DFT results

Task: estimate the DFT-PBEsol result for Cd2 Pd3 Si1 (R-3m).
Answer: volume per atom 16.1 Å^3/atom

Q: What does DFT-PBEsol give for Ca3 O8 Sn2 Sr1 (Pm)?
A: The volume per atom is 13.3 Å^3/atom.

Q: What does DFT (LDA) give for NaLi2Au3C6 (R32)?
A: The volume per atom is 15.7 Å^3/atom.

Q: What does r2SCAN+rVV10 give for Mg4AsSe2Cl (I4/mmm)?
A: The volume per atom is 20.5 Å^3/atom.

Q: What does DFT-PBEsol give for Cr1 H2 Ti2 (I4/mmm)?
A: The volume per atom is 9.6 Å^3/atom.

Task: estimate the optB88-vdW result for L12 AlCu3.
Answer: volume per atom 12.5 Å^3/atom

Task: estimate the DFT (r2SCAN) result for Cr2 F2 O1 Se2 Sr2 (I4/mmm) (at 12 GPa).
Answer: volume per atom 15.4 Å^3/atom

Q: What does r2SCAN+SOC give for Pd3PtAg2S6 (P-3m1) (at 16 GPa)?
A: The volume per atom is 15.9 Å^3/atom.

Task: estimate the TM result for Ru1 Ta1 Ti2 (P4/mmm).
Answer: volume per atom 15.8 Å^3/atom

Task: estimate the MS-PBEl result for aluminum monotelluride (Fm-3m).
Answer: volume per atom 24.6 Å^3/atom

Q: What does DFT (r2SCAN) give for silicon carbide (I2_12_12_1)?
A: The volume per atom is 11.0 Å^3/atom.
In experiments on SiC (R3m), the volume is 10.35 Å³/atom (diffraction).

Task: estimate the MS0 result for Be1 Hg1 Te3 Zn1 (Imm2).
Answer: volume per atom 28.1 Å^3/atom

Task: estimate the DFT (r2SCAN) result for Bi1 O1 S1 (I4/mmm).
Answer: volume per atom 18.9 Å^3/atom

Q: What does PET-OMat-S (machine-learned potential) give for Al1 B2 Ga1 N4 (Amm2) (-1.5% biaxial strain in the (001) plane)?
A: The volume per atom is 8.2 Å^3/atom.

Task: estimate the DFT (r2SCAN) result for Ag5 Hf1 (P-62m).
Answer: volume per atom 17.8 Å^3/atom

Task: estimate the optB88-vdW result for Cs2TaSI5 (I4mm).
Answer: volume per atom 41.4 Å^3/atom

Task: estimate the PET-OMAD-S (machine-learned potential) result for Ca1 Mg1 S2 (P4/mmm).
Answer: volume per atom 20.1 Å^3/atom

Task: estimate the DFT-PBEsol result for Sn1 Ta3 (P4/mmm).
Answer: volume per atom 18.2 Å^3/atom
In the lab, Sn1 Ta3 (Pm-3n) shows a volume of 18.36 Å³/atom (diffraction).

Q: What does DFT-PBEsol give for Cd1 P4 S1 Tl4 (R3m)?
A: The volume per atom is 26.7 Å^3/atom.

Task: estimate the r2SCAN+rVV10 result for Hf1 Se1 Te1 (P3m1).
Answer: volume per atom 28.0 Å^3/atom

Q: What does DFT (r2SCAN) give for Hf2GeN (P63/mmc) (-2.4% biaxial strain in the (0001) plane)?
A: The volume per atom is 14.8 Å^3/atom.

Q: What does PET-OMAD-S (machine-learned potential) give for TeO3 (R-3c) (at 6 GPa)?
A: The volume per atom is 11.5 Å^3/atom.
As measured, TeO3 (R-3c) at ambient pressure has a volume of 11.27 Å³/atom (diffraction).

Task: estimate the GAM result for lead(II) telluride (P6_3/mmc) (+1.6% uniaxial strain along [11-20]).
Answer: volume per atom 39.5 Å^3/atom
As measured, unstrained PbTe (Fm-3m) has a volume of 33.90 Å³/atom (diffraction).

Task: estimate the r2SCAN+rVV10 result for Cl6 Na2 Pb1 Sn1 (R3).
Answer: volume per atom 27.6 Å^3/atom

Task: estimate the DFT (r2SCAN) result for Ge1 Ti1 V1 (I4/mmm) (-0.5% uniaxial strain along [100]).
Answer: volume per atom 15.0 Å^3/atom

Task: estimate the rigid-ion Morse (force field) result for Ruddlesden-Popper Ba2ZrO4 (-3% biaxial strain in the (001) plane).
Answer: volume per atom 16.3 Å^3/atom
When unstrained Ba2ZrO4 (I4/mmm) is measured, the volume is 17.16 Å³/atom (diffraction).

Task: estimate the BEEF-vdW result for C2 Co2 Lu1 Y1 (Fmmm).
Answer: volume per atom 14.8 Å^3/atom

Task: estimate the PET-OMat-S (machine-learned potential) result for Mo1 Ti2 (C2/m).
Answer: volume per atom 16.6 Å^3/atom

Q: What does DFT (LDA) give for Hg1 O6 Ti2 Zn1 (R3) (+2.4% uniaxial strain along [0001])?
A: The volume per atom is 11.0 Å^3/atom.

Task: estimate the HSE12s result for Ag1 Rb3 Te1 (P6_3/m).
Answer: volume per atom 45.9 Å^3/atom

Q: What does PET-OMAD-S (machine-learned potential) give for Ag2 Al2 La1 (I4/mmm) (at 3 GPa) (remark: doubtful: it relaxed to a cell whose proportions differ from the given one's by over 8%)?
A: The volume per atom is 19.9 Å^3/atom.

Task: estimate the PET-OMat-S (machine-learned potential) result for Hf2 Pt1 Ta3 (R-3m).
Answer: volume per atom 19.4 Å^3/atom